Simulation summary

r²SCAN+rVV10 gives MgCd3S4 (P-43m) a bulk modulus B_0 of 62 GPa. r²SCAN+rVV10 gives V8O (No. 12) (temperature: 300, grain: 20) a four-phonon scattering fraction for heat-carrying modes at 300 K from the Boltzmann transport equation with r2SCAN of 6.0 % and a phonon mean free path at which the normalized cumulative κ_L reaches 0.5 (BTE with r2SCAN, T = 300 K) of 63.3 nm. DFT-r2SCAN predicts that Sr2CuZn2P3 (No. 194) has an electronic dielectric permittivity ε_el (r2SCAN meta-GGA) of 9.94. r²SCAN+rVV10 gives a (10-11)-oriented surface of NaZn4As3 (No. 166) a surface energy per unit area of 0.6 J/m2. DFT-r2SCAN gives CaCu3Mn2Ru2O12 (No. 201) (remark: the magnetic order is undecided) a largest atomic magnetic moment of 2.75 μ_B, a magnetization of 0.30 T, a spin polarization ratio at the Fermi energy (absolute value) of 100 % and an energetic preference for ferromagnetism over the lowest-lying alternative ordering of -21 meV per magnetic atom. r²SCAN+DMFT at 600 K with a fixed double counting predicts that Co5Al6 (Immm) (remark: with mostly assumed scattering) has an electronic thermal conductivity κ_e in the paramagnetic state at 600 K from DMFT of 26.4 W m⁻¹ K⁻¹. DFT-r2SCAN predicts that the (111) surface of La2Pt3Ge (Pmm2) has a surface energy per unit area of 0.9 J/m2. r²SCAN+rVV10 predicts that Rb2SnO2 (No. 2) has an atomic volume of 24 A^3/atom. In experiments on Rb2SnO2 (P212121), the volume is 24.10 Å³/atom (diffraction). DFT-r2SCAN predicts that NdAlGe (I41md) has a density of 6.07 g/cm^3, a formation energy ΔE_cp relative to the most competing phases of -61 meV atom⁻¹ and a DOS at E_F of 0.05 per eV per atom. DFT-HSE06 predicts that SrCuTeF (P4/nmm) has a calculated band gap of 2.5 eV. r²SCAN+U predicts that Dy2NiPtO6 (No. 14) (temperature: 300) (remark: without scattering by spins) has a maximum directional κ_L at 300 K from the r2SCAN+U phonon Boltzmann transport equation of 5.46 W m⁻¹ K⁻¹, a κ_l,avg (300 K, isotopically pure, BTE, r²SCAN+U) of 4.52 W m⁻¹ K⁻¹, a BTE-calculated LTC along the a axis at 300 K using r2SCAN+U of 4.08 W m⁻¹ K⁻¹, a lattice thermal conductivity along the b axis at 300 K (BTE, r2SCAN+U) of 5.46 W m⁻¹ K⁻¹ and a r²SCAN+U Boltzmann transport lattice thermal conductivity κ_lat along [001] at 300 K of 3.69 W m⁻¹ K⁻¹. DFT-r2SCAN predicts that Mg2CdZn2S5 (No. 119) has a largest principal value of the r2SCAN BTE lattice thermal conductivity tensor at 300 K of 10.64 W m⁻¹ K⁻¹. DFT-r2SCAN gives Ba3Pt2 (No. 148) a ΔE_f of -0.8 eV/atom. r²SCANh predicts that Zn2SeS (P-4m2) has a static relative permittivity of 9. r²SCAN, on the structure from r²SCAN+rVV10, of the electrons alone, at long wavelengths predicts that YSb3S6 (No. 11) has a r2SCAN refractive index of 3.377 and an optical birefringence from the r2SCAN functional of 0.579. DFT-r2SCAN gives Sr2SiO3Cl2 (No. 87) a largest principal value of the r2SCAN BTE lattice thermal conductivity tensor at 300 K of 1.08 W m⁻¹ K⁻¹ and a lattice thermal conductivity enhancement on isotopic purification at 300 K (r2SCAN) of 0.6 %.